Pb2TiZrO6 (P4/mmm) | r2SCAN | hole effective mass (harmonic mean over directions): 0.473 m0
TiSiO4 (P2) | B3LYP | calculated lowest direct bandgap: 6.014 eV
CdSiBi2 (P3m1) | PBEsol | density of states within about 0.2 eV of the Fermi energy: 0.465 states/eV per atom | mean Fermi speed: 4.303 10⁵ m/s
TaSiC$_{2}$ (P3m1), P3m1 order with 25% unlike pairs | PET-OMat-S (machine-learned potential) | formation energy from the elements: 0.0 eV per atom
ordered Cd$_{0.75}$Hg$_{0.25}$S$_{0.25}$Te$_{0.75}$ (Pm), +0.5% biaxial strain in the (100) plane | Stillinger-Weber (force field) | atomic volume: 32 Å³ per atom
Ir$_{2}$PtPdSi$_{4}$ (iridium platinum palladium silicide) (Pm), -1.6% biaxial strain in the (001) plane | PBEsol | density of states within about 0.2 eV of the Fermi energy: 0.175 states/eV per atom | strain energy E$_{s}$: 8.714 meV atom⁻¹ | average in-plane stress (tensile positive): -6.040 GPa
MgZnSn2O6 (R3), +1.2% biaxial strain in the (0001) plane | PBEsol | lattice constant a: 5.355 Å | c: 13.96 Å | calculated density: 6.078 g/cc | mean distance to the closest neighbouring atom: 2.049 Å | min. Zn–1NN distance: 2.044 Å | longest Zn bond length in the first coordination shell: 2.044 Å
ordered In$_{0.5}$Ga$_{0.25}$Al$_{0.25}$Sb$_{0.25}$As$_{0.75}$ (Pmm2), +2% uniaxial strain along [010], other dimensions held | HSE06 | calculated lowest direct bandgap: 0.818 eV
ordered W$_{0.25}$Mo$_{0.75}$C (P6$_{3}$/mmc), -2.4% biaxial strain in the (0001) plane | SCAN | calculated bandgap: 0.0 eV
ordered In$_{0.5}$Al$_{0.5}$P$_{0.5}$As$_{0.5}$ (P3m1) | LDA (remark: without LO-TO splitting) | highest Γ-point phonon frequency: 386 1/cm
ordered Zr$_{0.75}$Ti$_{0.25}$O$_{2}$ (I$\bar{4}$2m), -1.5% biaxial strain in the (001) plane | PBE | lattice constant a: 4.994 Å | c: 10.67 Å | calculated density: 5.611 g/cc | mean distance to the closest neighbouring atom: 1.973 Å | min. Ti–1NN distance: 1.851 Å | longest Ti bond length in the first coordination shell: 1.851 Å
DyAl2 (Fd-3m) | CHGNet 0.3.0 (machine-learned potential) | isotropic shear modulus μ (Hill approximation): 11.68 GPa | Young's modulus E in the Hill approximation: 33.37 GPa | stiffness matrix element C11: 95.22 GPa | stiffness matrix element C12: 70.25 GPa | stiffness matrix element C44: 11.17 GPa | Voigt-Reuss-Hill Poisson ratio ν$_{VRH}$: 0.429
Sn$_{3}$W$_{2}$S$_{5}$Se$_{5}$ (P3m1) | rev-vdW-DF2 | density of states within about 0.4 eV of the Fermi energy: 0.310 states/eV per atom
HfZrPbBaO$_{6}$ (Pmmm) | PBE (remark: doubtful) | m$_{e}$*: 0.63 m0
Sr2BiTaO6 (Amm2), +2% biaxial strain in the (010) plane | PBEsol | lattice constant a: 8.337 Å | b-axis length: 6.064 Å | c: 6.652 Å | calculated density: 6.529 g/cc | mean distance to the closest neighbouring atom: 2.080 Å | min. Bi–1NN distance: 2.182 Å
AgZnH$_{2}$ (silver zinc hydride) (P4/mmm) | PBEsol | atomic volume: 11 Å³ per atom
cubic cesium lead bromide, +1.5% shear strain between [110] and [001] | PBEsol (remark: without LO-TO splitting) | highest Γ-point phonon frequency: 94 1/cm
rock-salt potassium fluoride | PBE+D3(BJ) (remark: doubtful; without LO-TO splitting) | highest Γ-point phonon frequency: 165 1/cm; vs experiment: highest zone-centre phonon = 185.8 cm⁻¹
ZnZr$_{4}$GeC$_{2}$ (P$\bar{6}$m2), -2.4% uniaxial strain along [11-20] | PBE | atomic volume: 17 Å³ per atom
cobalt (Cmcm) | PBEsol | magnetization M: 1.7 μB per atom; vs experiment: Co (hexagonal): saturation moment per atom = 1.715 μB (saturation moment at 0 K)
LiBiSn$_{2}$O$_{6}$ (lithium bismuth tin oxide) (R3), at 2 GPa | HSE06@PBE | calculated lowest direct bandgap: 4.248 eV
ordered Sr$_{0.5}$Ca$_{0.5}$O (R$\bar{3}$m), +2.4% uniaxial strain along [0001], other dimensions held | HSE06+D4 | calculated bandgap: 4.9 eV
HfVS$_{4}$ (hafnium vanadium sulfide) (R$\bar{3}$m) | PBE | density of states within about 0.2 eV of the Fermi energy: 0.447 states/eV per atom | near-E$_{F}$ spin polarization: 65.28 % | largest atomic spin magnetic moment: 1.652 Bohr magnetons
Sc$_{2}$GaN$_{3}$ (scandium gallium nitride) (P$\bar{3}$m1), on the lattice of Sc2AlN3 | GW (G0W0 from PBEsol) | calculated bandgap: 1.8 eV
ordered CdSe$_{0.75}$Te$_{0.25}$ (P3m1), -3% uniaxial strain along [0001] | bond-order (force field) | atomic volume: 29 Å³ per atom
LuAP (P6$_{3}$/mmc), -1.5% biaxial strain in the (10-10) plane | PBEsol | strain energy E$_{s}$: 5.153 meV atom⁻¹ | average in-plane stress (tensile positive): -4.674 GPa
HfVCN (P4/mmm) | r2SCAN (remark: doubtful: the run may have ended in a false, metastable or unconverged electronic or spin state) | density of states within about 0.2 eV of the Fermi energy: 0.634 states/eV per atom | largest atomic spin magnetic moment: 0.000 Bohr magnetons
AuInS$_{2}$ (gold indium sulfide) (P3m1) | PBEsol | formation energy from the elements: -0.2 eV per atom
MgCaO$_{2}$ (magnesium calcium oxide) (R$\bar{3}$m) | PBE | m$_{e}$*: 0.36 m0
ordered YTa$_{0.5}$Nb$_{0.5}$O$_{4}$ (C2), -1.2% uniaxial strain along [100] | PBEsol | atomic volume: 12 Å³ per atom
Ni$_{6}$MoSi$_{6}$ (nickel molybdenum silicide) (P6/mmm) | PBEsol | atomic volume: 12 Å³ per atom
dhcp aluminum | PBE | softest optical mode frequency at q = 0 (negative if unstable): 80.71 1/cm